* orthorhombic Cr2GeC (Pmmn): DFT-r2SCAN incompressibility 123 GPa [observed: Cr2GeC (P63/mmc): bulk modulus 182 GPa (compression to 50 GPa)]
* trigonal Y4O5Te (P-3m1): DFT-HSE06 theoretical bandgap 1.42 eV
* triclinic Cs4BiSbO5 (P-1): r²SCAN+rVV10 theoretical density 5.44 g/cc, cohesive energy 3.64 eV per atom
* (0001)-oriented trigonal ScAl2AsTe3 surface (P3m1): r²SCAN+rVV10 (remark: may be polar) surface energy γ 0.23 J m-2
* (001)-oriented orthorhombic Al5Ge surface (Cmmm): DFT-r2SCAN surface energy γ 0.88 J m-2
* ZrTe (I41md), (211) surface: r²SCAN+rVV10 surface energy γ 1.34 J m-2
* CrSCl (Pmmn): r²SCAN+rVV10 theoretical bandgap 1.00 eV
* monoclinic Mg2As2O7 (P21/c), neutral O vacancy: DFT-r2SCAN net magnetic moment of the vacancy supercell relative to the pristine supercell 0.00 μB
* orthorhombic Gd3Mg2Si3O11N (F222): DFT-r2SCAN ΔH_f -3.18 eV per atom
* (0001)-oriented trigonal SrPa2O6 surface (P-31m): DFT-r2SCAN ionization potential (IP) 6.91 eV
* tetragonal La4YAu2Bi (I4/mcm): r²SCAN+rVV10 incompressibility 52 GPa
* trigonal Hf4Ta3Pb2C6 (P-3m1): DFT-r2SCAN ΔH_f -0.76 eV per atom
* (001)-oriented monoclinic Cu2CdGeTe3Se surface (Cm): HSE06, as a correction to r²SCAN+rVV10 IP (HSE06) 4.94 eV, electron affinity (EA) from the HSE06 hybrid functional 4.15 eV
* HfGaAl2 (P4/mmm): DFT-r2SCAN ΔH_f -0.39 eV per atom
* Ti6InGa (P-6m2): DFT-r2SCAN V/N 17.2 A^3/atom
* trigonal Ba3Nb2VO9 (P-3m1): DFT-r2SCAN theoretical density 6.47 g/cc, E_hull (compound itself excluded from the hull) -25 meV per atom, cohesive energy 6.44 eV per atom
* CsTaMoSe2S2 (Pmm2), neutral Se vacancy, Se-rich: r²SCAN+rVV10 defect formation enthalpy ΔH_f 3.02 eV
* tetragonal Ni13Cu2Ge5 (P4/m): DFT-r2SCAN magnetic moment 0.00 μB/atom
* monoclinic Sr5O2(AsO3)(AsO4) (P21): DFT-HSE06 theoretical bandgap 4.90 eV
* PtAg2 (C2/m), (001) surface: r²SCAN+rVV10 surface energy γ 1.43 J m-2
* rutile TiO2 (P42/mnm), (100) surface, slab: large: the study of adsorption in HSE06+D4 (starting from r²SCAN's structures) E_ads of OH (HSE06+D4) 2.05 eV
* cubic ScMg7 (Fm-3m), treated as non-magnetic: DFT-r2SCAN theoretical density 1.93 g/cc, N(E_F) 0.782 per eV per atom
* (010)-oriented monoclinic Pb2As2O7 surface (C2/m): DFT-r2SCAN ionization potential (IP) 5.93 eV
* (111)-oriented L12-ordered Cu3Ag surface: r²SCAN+rVV10 electron work function 4.77 eV